Calculated properties

At the r2SCANh level, hexagonal antiperovskite Ba3SbN shows a volume of 33.3 Å³ per atom.
At the r²SCAN level, Na5Ni3O8 (space group No. 12) shows a formation energy of -1.34 eV per atom.
At the r²SCAN level, Na2O2 (space group No. 189) shows a theoretical least direct gap of 2.95 eV.
According to r2SCAN+rVV10, Sr3La2I12 (space group P6/m) has a density of 3.04 g/cm³, an energy above competing phases of 109 meV/atom and a cohesive energy of 3.62 eV/atom.
According to r2SCAN+rVV10, Rb2AgCoCl6 (space group No. 225) (remark: the magnetic order is undecided) has a magnetic moment of 0.00 μB per atom.
According to a learned potential, on a structure that the potential relaxed and DFT didn't, LiTlAsF5 (space group No. 2) has a volume by a learned potential, on a structure that it relaxed and DFT didn't of 16.09 Å³ per atom, a formation energy by a learned potential, on a structure that it relaxed and DFT didn't of -2.287 eV per atom and an energy above rivals by a learned potential, on a structure that it relaxed and DFT didn't of 86 meV per atom.
At the LDA level, Li2GeO3 (space group C2/c) shows a volume of 8.1 Å³ per atom. Measurements on Li2GeO3 (Cmc21) find a volume of 10.66 Å³/atom (diffraction).
At the r²SCAN level, YCuAl2 (space group No. 166) shows a volume of 17.9 Å³ per atom.
At the r2SCAN+U+rVV10 level, VO (space group No. 36) shows a density of 5.58 g/cm³ and an energy above competing phases of 28 meV/atom. Experimentally, VO (cubic, defect NaCl type, Fm-3m) has a density of 5.76 g/cm³.
According to r2SCAN+rVV10, Be2As2O7 (space group No. 1) has a volume of 11.9 Å³ per atom.
According to r²SCAN, K3Al2F9 (space group R3m) has a magnetic moment of 0.00 μB per atom.
According to r²SCAN, ScNiH4 (space group No. 123) has a volume of 7.2 Å³ per atom.